Computed values

Crystal; Space group; Case; Theory; Result; experiment
Co2 Fe1 Mn1; #123; compare: elements; RPBE; "RPBE equilibrium volume 11.99 Å^3/atom; ΔEf (RPBE) -0.089 eV/atom; largest atomic magnetic moment calculated with the RPBE functional 2.97 Bohr magnetons"; -
Fe7 In1 N2; #225; compare: mixture; RPBE; "RPBE equilibrium volume 11.70 Å^3/atom; ΔEf (RPBE) 0.062 eV/atom; largest atomic magnetic moment calculated with the RPBE functional 3.08 Bohr magnetons"; -
LaSnBi; Cmcm; compare: elements; RPBE; "RPBE equilibrium volume 32.57 Å^3/atom; ΔEf (RPBE) -0.706 eV/atom"; -
C49 HfSi2; Cmcm; compare: mixture; RPBE; "RPBE equilibrium volume 16.71 Å^3/atom; ΔEf (RPBE) -0.522 eV/atom"; volume 16.23 Å³/atom (diffraction)
Hf1 Mg1 Pd1; #129; compare: mixture; RPBE; "RPBE equilibrium volume 19.41 Å^3/atom; ΔEf (RPBE) -0.522 eV/atom"; -
Hf3 N4 Sc1; #221; compare: mixture; RPBE; "RPBE equilibrium volume 11.86 Å^3/atom; ΔEf (RPBE) -1.578 eV/atom"; -